Formula  Symmetry  System  Theory  Remark  Result  measured
hexagonal SrMgAl$_{4}$  P6/mmm  +1% strain applied along the [11-20] axis  SCAN  -  cell volume per atom 22.3 Å3/atom  -
orthorhombic BaScAgSe$_{3}$  Cmcm  -  SG4  -  ΔH$_{f}$ -1.43 eV atom⁻¹  -
NiAs-type niobium(II) sulfide  P6$_{3}$/mmc  ε$_{biax}$ = +1.5% in the (10-10) plane  HISS  -  wavenumber of the lowest-lying optical phonon at the Brillouin zone centre (negative if imaginary) 148.6 cm^-1  -
monoclinic Ge$_{2}$Nb$_{2}$O$_{7}$  C2/m  -  DD-r2SCANH+SOC  -  calculated band gap 2.73 eV  -
GaBP2  P-4m2  +1% uniaxial strain along [001]  optPBE-vdW  -  strain energy 0.894 meV atom⁻¹; uniaxial normal stress (compression negative) 1.820 GPa  -
MgSnO2  I4mm  +1% biaxial strain in the (100) plane  rVV10  -  strain energy 0.513 meV atom⁻¹; average in-plane stress (σ$_{xx}$ + σ$_{yy}$)/2 (tensile > 0) 0.465 GPa  -
hexagonal Hf$_{2}$PbC (hafnium lead carbide)  P6$_{3}$/mmc  ε$_{biax}$ = -1.5% in the (0001) plane  r2SCAN meta-GGA  without LO-TO splitting  highest optical phonon frequency at Γ 600 cm^-1  -
monoclinic Ca$_{2}$Ta$_{2}$O$_{7}$ (calcium pyrotantalate)  C2/m  -  PET-OMAD-S (machine-learned potential)  -  cell volume per atom 15.9 Å3/atom  Ca2Ta2O7 (Fd-3m): volume 12.67 Å³/atom (diffraction)
rhombohedral K$_{4}$BeAs$_{2}$  R-3m  -  SevenNet-l3i5 (machine-learned potential)  -  cell volume per atom 35.6 Å3/atom  volume 34.33 Å³/atom (diffraction)
wolframite-type MgMoO4  P2/c  -1.2% biaxial strain in the (001) plane  HISS  -  calculated band gap 4.64 eV  unstrained MgMoO4 (C2/m): band gap 4.97 eV (single crystal, optical absorption edge)
orthorhombic CaMgSeS  Amm2  -2.4% strain applied along the [010] axis  r2SCANh  -  calculated smallest direct gap 3.807 eV  -
tetragonal LaRuGe  P4/nmm  -  vdW-DF3-opt1  -  calculated band gap 0.00 eV  -
Sn4CO  P2/m  -  r2SCAN meta-GGA  -  Θ$_{D}$ (elastic) 144.3 K  -
orthorhombic Rb$_{2}$Au$_{2}$Se$_{3}$S  Amm2  -  HSE06 hybrid DFT  -  calculated band gap 1.93 eV  -
hexagonal La$_{2}$AuZnSi$_{2}$  P-6m2  -  MS2  doubtful: it includes the strain energy of another functional's geometry  ΔH$_{f}$ -0.68 eV atom⁻¹  -
monoclinic Ca$_{2}$ZrSnN$_{4}$  P2/m  pressurized to 4 GPa  HISS  -  calculated band gap 2.82 eV  -
monoclinic LuScAu$_{2}$O$_{6}$  P2/m  -  mBEEF  -  cell volume per atom 13.5 Å3/atom  -
tetragonal GeSiO$_{4}$  I-4  -  mBEEF  -  cell volume per atom 15.4 Å3/atom  -
hexagonal Ti$_{4}$Ga$_{3}$  P6/mmm  -  r2SCAN+D3(BJ)  -  ΔH$_{f}$ -0.52 eV atom⁻¹  -
BaMgPdCd  R3m  -  DFT (PBEsol)  -  near-Fermi-level density of states (DOS, window half-width ≈ 0.2 eV) 0.608 states/eV per atom; average Fermi velocity 5.036 10⁵ m/s; Hill shear modulus 15.96 GPa; isotropic Young's modulus in the Voigt–Reuss–Hill (VRH) scheme 41.95 GPa; elastic constant C$_{11}$ 73.79 GPa; elastic constant C$_{12}$ 36.26 GPa  -
SnGe  C2/m  at 2 GPa  DFT (PBEsol)  -  near-Fermi-level density of states (DOS, window half-width ≈ 0.2 eV) 0.029 states/eV per atom  -
tetragonal In$_{2}$S$_{2}$Te  I4$_{1}$md  -  r2SCAN meta-GGA  -  static ε$_{r}$ 8.1  -
monoclinic GeSi$_{7}$  Cm  (001)-plane biaxial strain: -2.4%, cell clamped out of plane  LC-ωPBE  -  wavenumber of the lowest-lying optical phonon at the Brillouin zone centre (negative if imaginary) 99.91 cm^-1  -
Pd2Si  R-3m  -  r2SCAN meta-GGA  -  near-Fermi-level density of states (DOS, window half-width ≈ 0.2 eV) 0.228 states/eV per atom; directionally averaged bare plasma frequency 6.183 eV; in-plane Drude plasma frequency 6.421 eV; Drude plasma frequency for light polarized along c 5.677 eV; ρ × λ (directional average) 13.08 10⁻¹⁶ Ω m²; (ρλ)_ab 12.61 10⁻¹⁶ Ω m²  Pd2Si (P-62m): plasma energy 2.8 eV (Drude fit to optical constants)